Calculated properties

At the r2SCAN+rVV10 level, LiAuI4 (P2_1/c) shows a volume of 33.2 Å³/atom. Measurements on it find a volume of 33.09 Å³/atom (diffraction).

According to r2SCAN+rVV10, Ag3PF6 (P-31m) has a density of 5.71 g/cm³, a cohesive energy of 3.66 eV/atom and a states at Fermi level of 0.065 per eV per atom.

According to DFT (r2SCAN), Ti2InH2 (I4/mmm) has an energy of formation of -0.43 eV/atom.

According to DFT (r2SCAN), AcRhSi (P4/nmm) has an energy of formation of -0.93 eV/atom.

At the DFT (PBEsol) level, β-niobium monohydride shows a phonon-limited resistivity at 300 K along the best direction of 8.43 μΩ cm, a ratio of the highest to the lowest resistivity by direction of 1.14 and a resistivity at 300 K of a square wire 8 nm wide of 19.9 μΩ cm.

According to DFT (r2SCAN), PaRuSn (P-62m) has a density of 11.93 g/cm³, an energy above competing phases of -42 meV/atom, a cohesive energy of 5.88 eV/atom and a states at Fermi level of 0.41 per eV per atom.

At the hybrid DFT (HSE06) level, β-Li3PO4 (Pmn21) shows a theoretical least direct gap of 8.13 eV. Experimentally, Li3PO4 (Pnma) has an optical gap of 8.16 eV (single crystal, 293 K, optical absorption edge at K = 100 cm-1).

At the DFT (r2SCAN) level, ZrO(C4O4) (P4/m) shows a density of 2.45 g/cm³, an energy above competing phases of 351 meV/atom and a cohesive energy of 6.42 eV/atom.

According to hybrid DFT (HSE06), wurtzite zinc(II) oxide (P6_3mc) has a theoretical least direct gap of 2.51 eV, a density of 5.66 g/cm³ and an energy above competing phases of -961 meV/atom. In experiments on it, the band gap is 3.37 eV (wurtzite) and the density is 5.66 g/cm³ (zincite, 293 K).

At the r2SCAN+rVV10 level, K2GaSb2 (Pnma) shows a volume of 35.2 Å³/atom.

At the DFT (r2SCAN) level, Sr2Cu2Ga (C2/c) shows a density of 5.12 g/cm³, an energy above competing phases of 53 meV/atom, a cohesive energy of 3.03 eV/atom and a states at Fermi level of 0.56 per eV per atom.

According to DFT (r2SCAN), TaVO5 (Cmcm) has an energy of formation of -2.83 eV/atom.

According to DFT (r2SCAN), Ga3Al5 (Cmmm) has a net moment of 0.00 μB/atom.

According to r2SCAN, harmonic, Pd2CuZn (Fm-3m) (element: Cu) has a root-mean-square displacement of Cu along one axis at 298 K by r2SCAN of 0.084 Å.

According to phonons alone in r2SCAN, at 300 K, SrNiSb (P-6m2) has a mean free path of electrons at 300 K in r2SCAN of 7.8 nm.

According to LDA, of the electrons alone, at long wavelengths, MoS2 (molybdenum disulphide) (P6_3/mmc) has a refractive index of 3.570 and a birefringence of 1.210. Experiment gives MoS2 (P63/mmc) a refractive index of 4.7 (molybdenite, at 589.3 nm) and a size of the birefringence of 1.34 (layered, uniaxial, at 1550 nm, optically negative, spectroscopic ellipsometry).

At the DFT (r2SCAN) level, Cs2CaSnO4 (P2/c) shows a density of 5.80 g/cm³, an energy above competing phases of 118 meV/atom and a cohesive energy of 4.26 eV/atom.

According to DFT (r2SCAN), Heusler LiNi2Ge (element: Ni) has a mean screening shift of Ni 2p3/2 of -0.22 eV.

At the r2SCAN+rVV10 level, Ge4As2Te7 (R-3m) shows a net moment of 0.00 μB/atom.

According to DFT (PBEsol), NbPtAu (Pmmn) has a volume of 16.2 Å³/atom.

At the r2SCAN+rVV10 level, beta-LiAsSe2 shows a volume of 22.0 Å³/atom. When LiAsSe2 (Cc) is measured, the volume is 21.74 Å³/atom (100 K, diffraction).

According to DFT (r2SCAN), LiThCuAs2 (P3m1) has an electronic permittivity of 14.38, a lowest optical vibration at Γ of 89 cm⁻¹ and a highest vibration at Γ, with the longitudinal shift of 438 cm⁻¹.

According to DFT (r2SCAN), Li2PdGa (F-43m) has a net moment of 0.00 μB/atom.

According to a learned potential, which relaxed it where DFT didn't, Ti2Be2P3 (R-3m) has a volume, as a learned potential alone relaxes it of 13.78 Å³ per atom, a formation energy, as a learned potential alone relaxes it of -0.748 eV per atom and an energy above rivals, as a learned potential alone relaxes it of 74 meV per atom.

At the DFT (r2SCAN) level, SrNiBN (P4/nmm) shows an energy of formation of -0.83 eV/atom.

According to DFT (r2SCAN), LaB2N3 (Cm) has an energy above competing phases of 13 meV/atom.

According to PBEsol against the same structure, InBi (indium bismuthide) (P4/nmm) (compare: structure) has an energy in PBEsol above the lower structure in its try's report of -63 meV per atom.

At the DFT (r2SCAN) level, Fe3CoN (Pm-3m) shows a theoretical band gap of 0.00 eV.

At the r2SCAN+rVV10 level, K2NbP2 (Ibam) shows a density of 2.63 g/cm³, an energy above competing phases of 95 meV/atom and a cohesive energy of 3.80 eV/atom.

At the r2SCAN+rVV10 level, KCu2NbS4 (P2) shows a volume of 24.4 Å³/atom.

According to DFT (r2SCAN), Eu2SnCl6 (P-62m) (remark: the magnetic order is undecided) has a net moment of 1.56 μB/atom.

According to r2SCAN+rVV10, K2Pd3Te4 (Fmmm) has a density of 5.74 g/cm³, an energy above competing phases of 7 meV/atom and a cohesive energy of 3.47 eV/atom.